Simulation summary

Task: estimate the r²SCAN+rVV10, for one domain at 0 K result for GaNOZn (Pmn21, #31).
Answer: size of the longitudinal piezoelectric coefficient d along c 5.0 pC/N

Q: What does GGA-PBEsol give for BaTl5 (P6/mmm)?
A: The density is 9.93 g/cm³ and the states at Fermi level is 0.61 per eV per atom.

Task: estimate the GGA-PBEsol result for BaHgO2 (P21212, #18).
Answer: static dielectric constant 12.3

Q: What does GGA-PBEsol give for ordered K0.5Na0.5ScO2 (R-3m, #166)?
A: The formation energy is -2.88 eV per atom.

Task: estimate the r²SCAN result for Al6LiPd3 (P-3m1, #164).
Answer: formation energy -0.65 eV per atom

Task: estimate the r²SCAN result for OZn (gap: G0W0, wavelength: 589, thickness: 500).
Answer: calculated Kane energy of the transition across the least direct gap 3.18 eV

Experiment gives BaCeO3 (Pnma) a volume of 17.11 Å³/atom (diffraction).
Task: estimate the r²SCAN result for BaCeO3 (Pnma).
Answer: volume 17.1 Å³ per atom

Task: estimate the r²SCAN result for Cu2P4Rb5Ta (P-1, #2).
Answer: volume 29.4 Å³ per atom

Q: What does r²SCAN+rVV10 give for KSn3P3 (P3m1)?
A: The volume is 26.3 Å³ per atom.

Q: What does HSE give for Cl4OSi3 (P21/m, #11)?
A: The calculated least direct gap is 2.13 eV.

Q: What does r²SCAN+rVV10 give for CsPt2Se3 (R-3m, #166) (spin polarisation off)?
A: The formation energy is -0.76 eV per atom.

Q: What does r²SCAN give for L12 LuPt3 (Pm-3m)?
A: The formation energy is -1.12 eV per atom.